We ran GGA-PBEsol on Cd4Pb4S7Se (Cm, #8) and found that its V/N is 28.3 A^3/atom.
When TiN (Fm-3m) is measured, the volume is 9.51 Å³/atom (diffraction). When delta-TiN is calculated with SCAN, the V/N is 9.5 A^3/atom.
Measurements on Sn3La (Pm-3m) find a volume of 27.34 Å³/atom (diffraction). We ran PET-OMat-S (machine-learned potential) on AuCu3-type Sn3La and found that its V/N is 27.9 A^3/atom.
Experimentally, Ba4Sb2O (I4/mmm) has a volume of 33.55 Å³/atom (diffraction). We ran GGA-PBE on anti-K2NiF4-type Ba4Sb2O and found that its V/N is 37.4 A^3/atom.
When Hf2Zr3N5 (I4/mmm) is calculated with GGA-PBEsol, the V/N is 11.6 A^3/atom.
When TaNb4N5 (P-6m2, #187) (-2% uniaxial strain along [0001]) is calculated with PET-OMAD-S (machine-learned potential), the V/N is 10.6 A^3/atom.
When Hg4S2SeTe (P3m1) (P3m1 order with 10% unlike pairs) is calculated with GGA-PBE, the V/N is 30.4 A^3/atom.
Measurements on Ca2NH (Fd-3m) find a volume of 16.28 Å³/atom (293 K, diffraction). We ran GGA-PBEsol on Ca2NH (P-3m1) and found that its V/N is 15.8 A^3/atom.
When SnGe3 (P-6m2, #187) is calculated with MACE-MPA-0 (machine-learned potential), the V/N is 26.2 A^3/atom.
We ran GGA-PBEsol on TiAl2Ba3O8 (Cm, #8) (+1% biaxial strain in the (001) plane) and found that its V/N is 14.8 A^3/atom.
When CdFe6Sb4 (P-6m2, #187) is calculated with GGA-PBE, the V/N is 17.9 A^3/atom.
As measured, TaSi2 (P6422) has a volume of 14.47 Å³/atom (diffraction). When TaSi2 (I4/mmm, #139) is calculated with GGA-PBE, the V/N is 14.8 A^3/atom.
We ran AM05 on TaZrSr2O6 (P4/mmm, #123) and found that its V/N is 13.6 A^3/atom.
When Sn3SSe2 (I4/mmm, #139) is calculated with GGA-PBEsol, the V/N is 25.5 A^3/atom.
We ran MACE-MPA-0 (machine-learned potential) on Pb3SrBa2O9 (Cmmm, #65) and found that its V/N is 16.2 A^3/atom.
We ran PET-OMat-S (machine-learned potential) on AlV2C MAX phase (P6_3/mmc, #194) (+3% uniaxial strain along [0001]) and found that its V/N is 12.2 A^3/atom.
Measurements on ZnS (F-43m) find a volume of 20.51 Å³/atom (diffraction). We ran r²SCAN on zinc-blende ZnS and found that its V/N is 19.5 A^3/atom.
When MoTaS3Se (P3m1, #156) (-1% uniaxial strain along [1-100]) is calculated with LDA, the V/N is 18.1 A^3/atom.
We ran MEAM (force field) on CoCu (Imma) and found that its V/N is 11.6 A^3/atom.
When Mg2Li (P6_3/mmc, #194) is calculated with MEAM (force field), the V/N is 21.7 A^3/atom.
When ThCr2Si2-type BaRu2As2 (I4/mmm) is calculated with GGA-PBE, the V/N is 21.7 A^3/atom.
When Sb4Se3SI4 (Pm) (+2% uniaxial strain along [100]) is calculated with PET-OMAD-S+D3(BJ) (machine-learned potential), the V/N is 28.0 A^3/atom.
We ran PBE+D3(BJ) on NbW3Se5Te3 (Cm) and found that its V/N is 21.7 A^3/atom.
We ran GGA-PBEsol on Ca4GeN4 (P2_1/c, #14) (-3% biaxial strain in the (010) plane) and found that its V/N is 14.5 A^3/atom.
When Cu7InO4 (C2/m, #12) is calculated with GGA-PBE, the V/N is 14.8 A^3/atom.
When Ge3C2 (R3m, #160) is calculated with LDA, the V/N is 14.4 A^3/atom.
We ran MACE-MPA-0+D3(BJ) (machine-learned potential) on ZnHg2MgS4 (P3m1, #156) and found that its V/N is 23.4 A^3/atom.
We ran GGA-PBE on SiSn (Cm, #8) and found that its V/N is 27.5 A^3/atom.
When Al4As3Sb (R3m, #160) (-2% biaxial strain in the (0001) plane) is calculated with PBE+D3(BJ), the V/N is 23.7 A^3/atom.
Experiment gives BAs (F-43m) a volume of 13.63 Å³/atom (diffraction). We ran GGA-PBE on BAs (P6_3/mmc, #194) and found that its V/N is 12.6 A^3/atom.
We ran CHGNet 0.3.0 (machine-learned potential) on Zn2CdO3 (Cm, #8) (-1.5% uniaxial strain along [100]) and found that its V/N is 13.8 A^3/atom.
When ZnCo6GeC2 (P4/mmm, #123) is calculated with r²SCAN, the V/N is 10.1 A^3/atom.